iron digermanide [I4/mcm, No. 140] (+2.4% biaxial strain in the (110) plane, other dimensions held) was studied in SevenNet-0 (machine-learned potential) (remark: without LO-TO splitting), where its highest zone-center phonon frequency equals 162 cm-1.
Within PBEsol+DMFT, LaTi2Co2 [Fmmm, No. 69] is found to have a largest lasting moment of a d shell in the paramagnet of 0.143 μB, a largest instantaneous moment of a d shell of 1.639 μB and a mass enhancement of the quasiparticles of 1.176.
CrTi2SiC4 [P3m1, No. 156] was studied in TM, where its volume equals 11.8 Å³/atom.
Within r²SCAN+SOC, Ni6InSn [P-6m2, No. 187] is found to have a volume of 12.6 Å³/atom.
Within BLYP, Ti2RhPtGa2 [P-6m2, No. 187] is found to have a formation energy of -0.70 eV/atom.
Lu2Pd2PBiO2 [P4mm, No. 99] (on the lattice of La2Pd2PBiO2) was studied in r²SCAN+D3(BJ)-ATM, where its density of states within about 0.2 eV of the Fermi level equals 0.585 states/eV per atom.
Within r²SCAN, BaSiO3 [R-3m] is found to have a static dielectric constant of 23.5. In experiments on BaSiO3 (P212121), the static permittivity is 11.1 (polycrystal, 92.4% dense, Hakki-Coleman resonator).
Within LDA, ZrSSe [Pnma, No. 62] is found to have a calculated band gap of 0.52 eV. In the lab, ZrSSe (P-3m1) shows a band gap of 1.46 eV (single crystal, n-type, approximate).
H5NCl2 [Imm2, No. 44] (at 8 GPa) was studied in PET-OMat-S+D3(BJ) (machine-learned potential), where its volume equals 10.4 Å³/atom.
Within Stillinger-Weber (force field), Hg2Zn3S5 [R3m, No. 160] (+1% uniaxial strain along [11-20]) (remark: without LO-TO splitting) is found to have a highest zone-center phonon frequency of 453 cm-1.
Within GGA-PBEsol, VNb3CN3 [P3m1] is found to have a lowest optical phonon at the zone centre (negative if imaginary) of 131.7 cm⁻¹, a resistivity from phonons at 300 K (in the basal plane) of 19.57 μΩ cm, a resistivity from phonons at 300 K (along c) of 59.61 μΩ cm, an electron-phonon coupling constant λ of 0.256 and an electrons' mean free path at 300 K of 6.986 nm.
Ca2LaInN [P4/mmm] was studied in PET-MAD-S 1.6 (machine-learned potential) (remark: without LO-TO splitting), where its highest zone-center phonon frequency equals 282 cm-1.
Within HSE, LaY2Cu [P4mm, No. 99] is found to have a volume of 29.3 Å³/atom.
Na2HgSiS4 [I-42m, No. 121] (on the lattice of Na2HgSiSe4) was studied in MACE-MPA-0 (machine-learned potential) (remark: without LO-TO splitting), where its highest zone-center phonon frequency equals 413 cm-1.
Within mBEEF, Cd3Sc3As3SeS2 [Cm, No. 8] is found to have an energy of mixing from CdScAsS and CdScAsSe in the R3m structure of -0.099 meV/atom.
Rb4TeSe [P4/mmm, No. 123] was studied in LDA, where its volume equals 43.1 Å³/atom.
Ba2GaNbO6 [Fm-3m, No. 225] was studied in rMGGAC (remark: doubtful), where its hole mass (harmonic mean over directions) equals 1.313 m_e.
Within GGA-PBEsol, HfZr2TaN4 [P2/m, No. 10] is found to have a density of states within about 0.2 eV of the Fermi level of 0.344 states/eV per atom.
rock-salt titanium carbide (-1% uniaxial strain along [111]) was studied in HISS, where its lowest optical phonon at the zone centre (negative if imaginary) equals 527.5 cm⁻¹.
magnesium metagermanate ilmenite was studied in CHGNet 0.3.0+D3(BJ) (machine-learned potential), where its volume equals 9.9 Å³/atom. Measurements on it find a volume of 9.67 Å³/atom (diffraction).
KYS2 [P-3m1, No. 164] (on the lattice of KBiS2) was studied in WC, where its calculated smallest direct gap equals 3.062 eV.
MgCu2Ga [P4/mmm, No. 123] was studied in GGA-PBEsol, where its volume equals 13.9 Å³/atom.
Within PET-OMat-S (machine-learned potential), CdHgZn2Te3Se [Cm, No. 8] is found to have a bulk modulus of 40 GPa.
silver zinc phosphate [I-4, No. 82] (+0.8% biaxial strain in the (001) plane) was studied in r²SCAN, where its energy relative to the unstrained cell equals 0.295 meV/atom and its mean in-plane stress, positive in tension equals 0.423 GPa.